Calculated properties

Compound & Space group & Method & Volume [Å³ per atom] & measured \\
\hline
tetragonal Cu14 H16 Ni15 Ti1 & P4 & r²SCAN & 8.0 & - \\
BaB2C2 & P4/mbm & GGA-PBEsol & 13.0 & - \\
monoclinic Nb3 O7 & P2$_{1}$/m & r2SCAN+rVV10 & 12.7 & - \\
monoclinic Ga1 O16 Ti6 V1 & Pm & r2SCAN+rVV10 & 10.3 & - \\
U3Ni3As4 & I-43d & r²SCAN & 18.1 & - \\
C14 MoBe2 & P63/mmc & r²SCAN & 10.4 & - \\
hexagonal N4 Ti3 & P6$_{3}$/m & r²SCAN & 11.9 & - \\
monoclinic Mo1 P2 & Pm & r²SCAN & 16.9 & - \\
orthorhombic B3 O8 Tc1 & Pna2$_{1}$ & r2SCAN+rVV10 & 13.9 & - \\
CaPt17S36 & P2/m & HSE06+D3 & 18.4 & - \\
monoclinic Ge18 Hf17 & P2$_{1}$ & GGA-PBEsol & 18.2 & - \\
triclinic In17 Mo2 Nb1 O36 Ru1 & P1 & r²SCAN & 12.3 & - \\
HfTi3N4 & P63/mmc & r²SCAN & 10.1 & - \\
trigonal Nb2 Re3 Ta1 & P$\bar{3}$m1 & r²SCAN & 16.2 & - \\
Ba2SrBeO4 & P-3c1 & r2SCAN+rVV10 & 16.4 & - \\
tetragonal B1 Ga4 N5 & P$\bar{4}$m2 & r²SCAN & 11.7 & - \\
orthorhombic O16 Si1 V3 Y4 & C222 & r2SCAN+U & 13.1 & - \\
Ta2NiAl3 & R-3m & r²SCAN & 14.6 & - \\
BaHfN2 & P4/nmm & r²SCAN & 17.9 & - \\
tetragonal Al2 Ca3 Hf2 O12 Si1 & I$\bar{4}$2d & r²SCAN & 12.0 & - \\
orthorhombic B1 Gd1 Mg1 O4 & Pnma & r²SCAN & 10.8 & - \\
tetragonal Al3 Ga1 Ir4 & P4/mmm & r²SCAN & 13.5 & - \\
cubic Ce3 H12 Pd4 & Im$\bar{3}$m & r²SCAN & 11.1 & - \\
monoclinic Cu2 O11 Ta4 & C2/c & r²SCAN & 12.3 & - \\
monoclinic C1 N2 Na2 & C2/m & r²SCAN & 12.8 & - \\
tetragonal C2 Ca1 & I4/mmm & r²SCAN & 15.9 & C2 Ca1 (P-1): volume = 16.32 Å³/atom (diffraction) \\
ScInO3 & R-3 & r²SCAN & 12.2 & - \\
tetragonal Mg11 S16 Ti1 Zn4 & I$\bar{4}$2m & r²SCAN & 21.9 & - \\
orthorhombic Cu1 Si1 & Cmcm & r²SCAN & 13.8 & - \\
orthorhombic Be2 Ge1 P4 Sn1 & P222$_{1}$ & r2SCAN+rVV10 & 18.5 & - \\
orthorhombic Mo1 Te4 W1 & Pmmn & r2SCAN+rVV10 & 25.7 & - \\
NaV2O4 & Pnma & r²SCAN & 10.0 & NaV2O4 (C2/c): volume = 11.58 Å³/atom (293 K, diffraction) \\